DFT results

WC predicts that the (001) surface plane of H<sub>2</sub>InPO<sub>5</sub> in P-1 (13.0 Å film) has an ionization energy of 7.17 eV.
HSE06+D3 predicts that a two-dimensional crystal of HfSn<sub>2</sub>S<sub>3</sub>Se<sub>3</sub> in R3 (3 layers) (remark: doubtful) has an ionization energy of 6.38 eV.
HSE predicts that a neutral Sn vacancy in a sheet of SnTeS4 (36-atom cell) has an ionization energy of 6.61 eV.
HSE03 predicts that the (010) surface plane of RbNa<sub>4</sub>I<sub>5</sub> in C2/m (4.6 Å film) has an ionization energy of 6.19 eV.
r2SCAN+D3(BJ) gives a two-dimensional crystal of Mg<sub>2</sub>SeI<sub>2</sub> in P-3m1 (1 layer) an ionization energy of 6.44 eV.
HISS+SOC gives an ultrathin sheet of TaGaOCl4 in C2 (layer count 2) an ionization energy of 7.85 eV.
LDA predicts that a film, in (001) orientation, of CsLiPbSe<sub>2</sub> (about 10 Å thick (on the ordered crystal's own axes)) has an ionization energy of 4.01 eV.
HSE predicts that the (110) surface plane of Mg<sub>2</sub>TaN<sub>3</sub> in C2/c (5.0 Å film) has an ionization energy of 5.04 eV.
GGA-PBEsol gives the (100) surface of Sr2MnO3F in P4/nmm (7.6 Å film) (remark: not the ground state) an ionization energy of 3.47 eV.
r²SCAN gives the (100) surface of Li2BaGeO4 in I-42m (13.4 Å film) an ionization energy of 6.05 eV.
HLE16 gives the (001) surface plane of CuGaOS in P2<sub>1</sub>/c (8.8 Å film) an ionization energy of 6.78 eV.
HSE06+D3(BJ) gives a two-dimensional crystal of Hf<sub>3</sub>Ti<sub>2</sub>S<sub>5</sub>Se<sub>5</sub> in Cm (1 layer) an ionization energy of 6.08 eV.
HSE predicts that the (11-20) surface of InGa4AsSb4 in R3m (4.3 Å film) has an ionization energy of 5.31 eV.
r²SCAN gives a (001) film of BaMgS2 (about 9 Å thick (on the ordered crystal's own axes), with Pb for the outermost Ba) an ionization energy of 5.46 eV.
GGA-PBEsol predicts that the (11-20) surface of Si4CGe3 in P3m1 (7.4 Å film) has an ionization energy of 4.85 eV.
HISS predicts that the (001) surface plane of Ca<sub>2</sub>CdO<sub>3</sub> in Immm (15.0 Å film) has an ionization energy of 4.49 eV.
GAM gives the (11-20) surface of CsLaTe2 in R-3m (11.7 Å film) an ionization energy of 3.99 eV.
r²SCAN gives the (010) surface plane of beta-SrHN (9.7 Å film) an ionization energy of 2.84 eV.
r²SCAN gives the (100) surface plane of Y<sub>2</sub>Sc<sub>5</sub>N<sub>7</sub> in C2/m (10.2 Å film) an ionization energy of 2.97 eV.
HSE gives the (11-20) surface plane of BaAgP in P6<sub>3</sub>/mmc (6.6 Å film) an ionization energy of 3.82 eV.
HSE12 gives the (001) surface plane of iron metagermanate clinopyroxene in C2/c (5.0 Å film) (remark: doubtful: this k-mesh is coarse for a metal) an ionization energy of 6.43 eV.
HISS gives a two-dimensional crystal of CdClI in P2<sub>1</sub>/m (2 layers) an ionization energy of 7.41 eV.
r2SCAN+D3(BJ) gives the (001) surface plane of SnO<sub>2</sub> (tin(IV) oxide) in Pnma (11.3 Å film) an ionization energy of 8.48 eV. Measurements on SnO2 (rutile, P42/mnm) find an ionisation energy of 8.5 eV.
rev-vdW-DF2 predicts that the (11-20) surface of RhAl3S6 in R-3 (12.0 Å film) has an ionization energy of 6.21 eV.